First-principles data

We ran r2SCAN+U on orthorhombic CaFe2O(AsO4)2 [Pnma] and found that its largest site-resolved magnetic moment is 4.04 Bohr magnetons, its magnetization is 0.00 T and its energetic preference for ferromagnetism over the lowest-lying alternative ordering is -81 meV per magnetic atom. We ran r2SCAN+U+rVV10 on triclinic Cu2Mg(PO4)2 [P1] and found that its largest site-resolved magnetic moment is 0.76 Bohr magnetons, its magnetization is 0.00 T and its energetic preference for ferromagnetism over the lowest-lying alternative ordering is -4 meV per magnetic atom. When tetragonal RhPd2 [I4/mmm] is calculated with DFT-r2SCAN, the largest site-resolved magnetic moment is 1.32 Bohr magnetons, the magnetization is 0.59 T, the Fermi-level spin polarization magnitude is 56 % and the energetic preference for ferromagnetism over the lowest-lying alternative ordering is 50 meV per magnetic atom. When monoclinic In24MoAs7Te24 [Cm] is calculated with r2SCAN+rVV10 (remark: the magnetic order is undecided), the largest site-resolved magnetic moment is 0.83 Bohr magnetons, the magnetization is 0.01 T and the energetic preference for ferromagnetism over the lowest-lying alternative ordering is 0.0 meV per magnetic atom. We ran DFT-r2SCAN on hexagonal Mn3Ni [P63/mmc] and found that its largest site-resolved magnetic moment is 3.70 Bohr magnetons, its magnetization is 0.80 T, its Fermi-level spin polarization magnitude is 39 % and its energetic preference for ferromagnetism over the lowest-lying alternative ordering is -199 meV per magnetic atom. We ran r2SCAN+rVV10 on Bi8MnSb3S16Br4 [P-1] (remark: the magnetic order is undecided) and found that its largest site-resolved magnetic moment is 4.23 Bohr magnetons, its magnetization is 0.06 T, its Fermi-level spin polarization magnitude is 53 % and its energetic preference for ferromagnetism over the lowest-lying alternative ordering is 0.0 meV per magnetic atom. When tetragonal ScV2Al4 [I4/mmm] is calculated with DFT-r2SCAN, the largest site-resolved magnetic moment is 1.57 Bohr magnetons, the magnetization is 0.00 T, the Fermi-level spin polarization magnitude is 0.00 % and the energetic preference for ferromagnetism over the lowest-lying alternative ordering is -133 meV per magnetic atom. We ran DFT-r2SCAN on tetragonal Cu8Pt(BC4N4)7(CN)4 [P-42m] (remark: the magnetic order is undecided) and found that its largest site-resolved magnetic moment is 0.15 Bohr magnetons, its magnetization is 0.01 T, its Fermi-level spin polarization magnitude is 60 % and its energetic preference for ferromagnetism over the lowest-lying alternative ordering is 1 meV per magnetic atom. We ran r2SCAN+rVV10 on tetragonal NiIr3 [I4/mmm] and found that its largest site-resolved magnetic moment is 0.72 Bohr magnetons, its magnetization is 0.27 T, its Fermi-level spin polarization magnitude is 16 % and its energetic preference for ferromagnetism over the lowest-lying alternative ordering is 15 meV per magnetic atom. We ran r2SCAN+U on monoclinic La2FeGaO6 [P21/c] and found that its largest site-resolved magnetic moment is 3.99 Bohr magnetons, its magnetization is 0.00 T and its energetic preference for ferromagnetism over the lowest-lying alternative ordering is -21 meV per magnetic atom. When orthorhombic Zr2CoCuGe2 [Pmc21] is calculated with r2SCAN+rVV10, the largest site-resolved magnetic moment is 1.24 Bohr magnetons, the magnetization is 0.00 T, the Fermi-level spin polarization magnitude is 0.00 % and the energetic preference for ferromagnetism over the lowest-lying alternative ordering is -48 meV per magnetic atom. When cubic NbV [Pm-3m] is calculated with DFT-r2SCAN, the largest site-resolved magnetic moment is 1.25 Bohr magnetons, the magnetization is 0.00 T, the Fermi-level spin polarization magnitude is 0.00 % and the energetic preference for ferromagnetism over the lowest-lying alternative ordering is -29 meV per magnetic atom. When monoclinic Cu8Al15SiO32 [C2/m] is calculated with r2SCAN+U (remark: the magnetic order is undecided), the largest site-resolved magnetic moment is 0.67 Bohr magnetons, the magnetization is 0.16 T, the Fermi-level spin polarization magnitude is 100 % and the energetic preference for ferromagnetism over the lowest-lying alternative ordering is 3 meV per magnetic atom. Experimentally, Mn0.5Al0.5Ni3 (alloy, Pm-3m) has a saturation moment per atom of 0.465 μB (Spontaneous magnetisation extrapolated to 0 K). When tetragonal MnNi6Al [P4/mmm] is calculated with DFT-r2SCAN, the largest site-resolved magnetic moment is 3.53 Bohr magnetons, the magnetization is 0.85 T, the Fermi-level spin polarization magnitude is 22 % and the energetic preference for ferromagnetism over the lowest-lying alternative ordering is 26 meV per magnetic atom. When orthorhombic TaNb2Ru3 [Pmma] is calculated with DFT-r2SCAN, the largest site-resolved magnetic moment is 0.24 Bohr magnetons, the magnetization is 0.00 T, the Fermi-level spin polarization magnitude is 0.00 % and the energetic preference for ferromagnetism over the lowest-lying alternative ordering is -14 meV per magnetic atom. We ran DFT-r2SCAN on perovskite CaTcO3 and found that its largest site-resolved magnetic moment is 1.53 Bohr magnetons, its magnetization is 0.00 T and its energetic preference for ferromagnetism over the lowest-lying alternative ordering is -241 meV per magnetic atom. When triclinic CoSn3Ge8Te12 [P1] is calculated with r2SCAN+rVV10, the largest site-resolved magnetic moment is 1.99 Bohr magnetons, the magnetization is 0.00 T, the Fermi-level spin polarization magnitude is 0.00 % and the energetic preference for ferromagnetism over the lowest-lying alternative ordering is -9 meV per magnetic atom. We ran DFT-r2SCAN on tetragonal Fe8Co [I4/mmm] and found that its largest site-resolved magnetic moment is 2.87 Bohr magnetons, its magnetization is 2.56 T, its Fermi-level spin polarization magnitude is 66 % and its energetic preference for ferromagnetism over the lowest-lying alternative ordering is 215 meV per magnetic atom. We ran r2SCAN+rVV10 on rhombohedral CrZr3S8 [R-3m] (remark: the magnetic order is undecided) and found that its largest site-resolved magnetic moment is 2.62 Bohr magnetons, its magnetization is 0.11 T, its Fermi-level spin polarization magnitude is 63 % and its energetic preference for ferromagnetism over the lowest-lying alternative ordering is 0.0 meV per magnetic atom. We ran DFT-r2SCAN on orthorhombic ordered MnNiGe0.5Si0.5 [Pmn21] and found that its largest site-resolved magnetic moment is 3.36 Bohr magnetons, its magnetization is 0.98 T, its Fermi-level spin polarization magnitude is 32 % and its energetic preference for ferromagnetism over the lowest-lying alternative ordering is 40 meV per magnetic atom. We ran r2SCANh on triclinic Pt7Sn8TcS8 [P1] and found that its largest site-resolved magnetic moment is 1.88 Bohr magnetons and its magnetization is 0.00 T. We ran DFT-r2SCAN on monoclinic YFeAl4 [P21/m] and found that its largest site-resolved magnetic moment is 1.86 Bohr magnetons, its magnetization is 0.00 T, its Fermi-level spin polarization magnitude is 0.00 % and its energetic preference for ferromagnetism over the lowest-lying alternative ordering is -104 meV per magnetic atom. We ran r2SCAN+rVV10 on La4CoIn [F-43m] (remark: the magnetic order is undecided) and found that its largest site-resolved magnetic moment is 0.26 Bohr magnetons, its magnetization is 0.00 T, its Fermi-level spin polarization magnitude is 8 % and its energetic preference for ferromagnetism over the lowest-lying alternative ordering is 1 meV per magnetic atom. As measured, SrLaFeO4 (K2NiF4 type, I4/mmm) has an ordered moment of 4.96 μB (single crystal, for Fe). We ran DFT-HSE06 on tetragonal SrLaFeO4 [I4mm] and found that its largest site-resolved magnetic moment is 3.91 Bohr magnetons, its magnetization is 0.00 T and its energetic preference for ferromagnetism over the lowest-lying alternative ordering is -205 meV per magnetic atom.